First-principles data

## Ta3NbC4 (space group P-6m2), neutral Nb vacancy, 32-atom cell, from the pure elements
PBE results
formation energy E_f: 4.18 eV

## TiWCr₂C₂ (space group P4mm)
PBEsol results
formation energy per atom: -0.34 eV per atom

## (100)-oriented Ru₄Cu₃Al₃ surface (space group C2/m), 14.5 Å film
r2SCAN results
surface energy: 1.47 J m⁻²

## Mg₃S₂Se (space group P3m1), bismuth replacing sulfur (Bi_S) (site 2 of 2), 1 in 8
PW91 results
remark: doubtful: the moment doesn't fit the electron count, so bands are partly filled on this k-mesh
total magnetic moment per cell: 0.778 μB
maximum atom-resolved spin moment: 0.439 μB

## (001)-oriented Rb₂CaH₄ surface (space group I4/mmm), 21.9 Å film
HSE06@PBE results
computed smallest direct gap: 4.316 eV

## cubic ZrOS
r2SCAN results
formation energy per atom: -2.82 eV per atom

## ordered Hf₀.₅Ti₀.₅O₂ (space group Pc)
PBEsol results
lattice parameter a: 4.933 Å
length of lattice vector b: 4.946 Å
c-axis lattice parameter: 5.313 Å
crystallographic density Dx: 7.490 g/cm³
average nearest-neighbour interatomic distance: 1.908 Å
β angle of the conventional unit cell: 96.69 deg
experimental value: Hf0.5Ti0.5O2 (Pbcn): density = 7.21 g/cm³

## Al5InWO12 (space group P1)
PBE results
volume per atom: 10.0 Å³/atom

## Co (space group Fm-3m), neutral C interstitial, 27-atom cell
PBEsol results
remark: doubtful
total magnetic moment per cell: 39.79 μB

## Bi₂Te₃ (space group R-3m), freestanding sheet, 2 layers
HSE06@PBE results
computed smallest direct gap: 0.873 eV
experimental value: bulk Bi2Te3 (R-3m): smallest direct gap = 0.18 eV

## In2GaPAs2 (space group Imm2), Ti substituting for In (next to 4 As), 1 in 10
r2SCANh results
maximum atom-resolved spin moment: 0.045 μB

## L12 ZrAl3 (space group Pm-3m)
EAM (force field) results
volume per atom: 18.4 Å³/atom
experimental value: ZrAl3 (I4/mmm): volume = 17.26 Å³/atom (diffraction)